DFT results

Within PBE, diamond-cubic germanium(001) (Fd$\bar{3}$m) (7.2-Å-thick slab passivated with hydrogen) is found to have an electron affinity of 3.65 eV.
Within PBE, CuPt-ordered In$_{0.5}$Al$_{0.5}$P(11$\bar{2}$0) (10.1 Å thick film) is found to have an electron affinity of 4.31 eV.
An ultrathin sheet of alpha-tin monoselenide (Pnma) (number of layers: 2) was studied in HSE06@PBE, where its electron affinity equals 3.37 eV. Experimentally, SnSe (orthorhombic (GeS-type, Pnma)) has an electron affinity of 4.03 eV ((100) face, photoemission plus optical absorption).
An ultrathin sheet of NbOBrI (C2) (1 monolayer) was studied in LDA, where its electron affinity equals 4.79 eV.
Within LDA, ordered Al$_{0.25}$Ga$_{0.75}$As(010) (Cm) (7.9 Å thick film) is found to have an electron affinity of 4.10 eV.
An ultrathin sheet of WSeTe (P$\bar{3}$m1) (number of layers: 3) was studied in LDA (remark: doubtful), where its electron affinity equals 4.09 eV.
The (11-20) surface of CdHgSSe (R3m) (8.5 Å film) was studied in HSE03, where its electron affinity equals 4.36 eV.
The (110) facet of cesium potassium sulfide CsKS (F$\bar{4}$3m) (13.7 Å thick film) was studied in PBE+D3(BJ), where its electron affinity equals 1.48 eV.
ordered GaAs$_{0.2}$Sb$_{0.8}$(100) (Imm2) (6.5 Å thick film) was studied in PBE, where its electron affinity equals 4.48 eV.
Within PBE0@PBE, the (11$\bar{2}$0) facet of magnesium cadmium zinc telluride MgCdZnTe$_{3}$ (P3m1) (4.5 Å thick film) is found to have an electron affinity of 2.74 eV.
Within PBE+rVV10L, NaCl-type barium telluride(110) (12.3 Å thick film) is found to have an electron affinity of 2.69 eV. In the lab, BaTe (cubic, Fm-3m) shows an electron affinity of 1.43 eV (298 K).
Within WC, ordered Mg$_{0.5}$Cd$_{0.5}$Se(11$\bar{2}$0) (R3m) (4.3 Å thick film) is found to have an electron affinity of 3.64 eV.
α-beryllium oxide(10$\bar{1}$0) (4.7 Å thick film) was studied in LDA, where its electron affinity equals 0.57 eV. As measured, BeO (P63mc) has an electron affinity of 1.5 eV.
Within PBEsol, the (10-10) surface of In6SbAs2P3 (P31m) (19.5 Å film) is found to have an electron affinity of 4.34 eV.
Within PBEsol, ordered Zr$_{0.5}$Ti$_{0.5}$O$_{2}$(001) (I4$_{1}$/a) (7.8 Å thick film) is found to have an electron affinity of 4.30 eV.
Within r²SCAN, an ultrathin sheet of magnesium tin oxide MgSn$_{3}$O$_{4}$ (remark: doubtful) is found to have an electron affinity of 2.69 eV.
A neutral Se monovacancy ($\mathrm{V_{Se}}$) in a sheet of gallium selenide (GaSe) (calculated in a cell of 36 atoms) was studied in LDA (remark: doubtful), where its electron affinity equals 4.74 eV.
Within PBE, CsReN$_{2}$F$_{2}$(001) (C2/c) (6.1 Å thick film) is found to have an electron affinity of 3.62 eV.
In$_{2}$AlNAs$_{2}$(100) (Imm2) (5.8 Å thick film) was studied in r²SCAN, where its electron affinity equals 4.59 eV.
Within PW91, the (001) surface of AgReO4 (I41/a) (11.6 Å film) is found to have an electron affinity of 4.97 eV.
AlBN$_{2}$(11$\bar{2}$0) (P3m1) (4.3 Å thick film) was studied in PW91, where its electron affinity equals 3.12 eV.
Within HSE06, rock-salt zinc oxide(110) (6.0 Å thick film) is found to have an electron affinity of 4.61 eV. When ZnO (P63mc) is measured, the electron affinity is 4.2 eV (approximate value).
The (110) surface of CaH2 (Fm-3m) (17.1 Å film) was studied in HSE06, where its electron affinity equals 1.81 eV.
Within PBEsol, the (0001) facet of tin dioxide (SnO$_{2}$) (P3$_{1}$21) (10.4 Å thick film) is found to have an electron affinity of 5.60 eV. When SnO2 (P42/mnm) is measured, the electron affinity is 4.8 eV.